Simulation summary

Task: estimate the HSE06 result for a Na substitutional on Li in LiScIrSb (F-43m) (12.5% Na).
Answer: calculated widest band gap in the vicinity of the Fermi level 1.376 eV and calculated gap between the highest occupied and lowest unoccupied levels 1.376 eV

Task: estimate the HSE06 result for Al₆C₃N₂ (R-3m).
Answer: calculated widest band gap in the vicinity of the Fermi level 0.440 eV and calculated gap between the highest occupied and lowest unoccupied levels 0.440 eV

Task: estimate the N12-SX result for a Hf substitutional on Ti in Ag₄TiSe₄ (I-42m) (1 in 4).
Answer: calculated widest band gap in the vicinity of the Fermi level 1.818 eV and calculated gap between the highest occupied and lowest unoccupied levels 1.818 eV

Task: estimate the HSE06 result for ZnSnPAs (I2₁2₁2₁).
Answer: calculated widest band gap in the vicinity of the Fermi level 1.174 eV and calculated gap between the highest occupied and lowest unoccupied levels 1.174 eV

Task: estimate the HSE06 result for Cs₂LiCoC₆N₆ (Fm-3m).
Answer: calculated widest band gap in the vicinity of the Fermi level 6.770 eV and calculated gap between the highest occupied and lowest unoccupied levels 6.770 eV

Q: What does HSE06+D3(BJ) give for a Sb substitutional on Se (site 1 of 3) in In₄Se₃S (Imm2) (1 in 12) (remark: doubtful: the moment doesn't fit the electron count, so bands are partly filled on this k-mesh)?
A: The calculated widest band gap in the vicinity of the Fermi level is 0.598 eV, the calculated gap between the highest occupied and lowest unoccupied levels is 0.000 eV, the cell spin magnetic moment is 0.750 μB and the maximum local spin moment is 0.219 μB.

Q: What does DSH give for YAgHfS₄ (Imma)?
A: The calculated widest band gap in the vicinity of the Fermi level is 2.066 eV and the calculated gap between the highest occupied and lowest unoccupied levels is 2.066 eV.

Task: estimate the r²SCAN result for Cd4ZnSeTe4 (Cm).
Answer: calculated widest band gap in the vicinity of the Fermi level 0.929 eV and calculated gap between the highest occupied and lowest unoccupied levels 0.929 eV

Q: What does HSE06 give for a Nb substitutional on Te (3-fold site) in digallium pentatelluride (I4/m) (1 in 20)?
A: The calculated widest band gap in the vicinity of the Fermi level is 0.614 eV, the calculated gap between the highest occupied and lowest unoccupied levels is 0.614 eV, the cell spin magnetic moment is 1 μB and the maximum local spin moment is 0.703 μB.
Measurements on Ga2Te5 (I4/m) find a smallest direct gap of 1.36 eV (film, optical absorption corrected for scattering).

Q: What does PBEsol give for a neutral Te vacancy in Ge₂TeS₂ (Cc) (30-atom cell)?
A: The calculated widest band gap in the vicinity of the Fermi level is 1.095 eV and the calculated gap between the highest occupied and lowest unoccupied levels is 1.095 eV.

Task: estimate the HSE06 result for an In substitutional on Pb (site 1 of 8) in Pb₈S₃Se₃Te₂ (Pm) (1 in 16).
Answer: calculated widest band gap in the vicinity of the Fermi level 0.508 eV and calculated gap between the highest occupied and lowest unoccupied levels 0.000 eV

Q: What does HSE06 give for InAlS₂ (Ima2)?
A: The calculated widest band gap in the vicinity of the Fermi level is 1.753 eV and the calculated gap between the highest occupied and lowest unoccupied levels is 1.753 eV.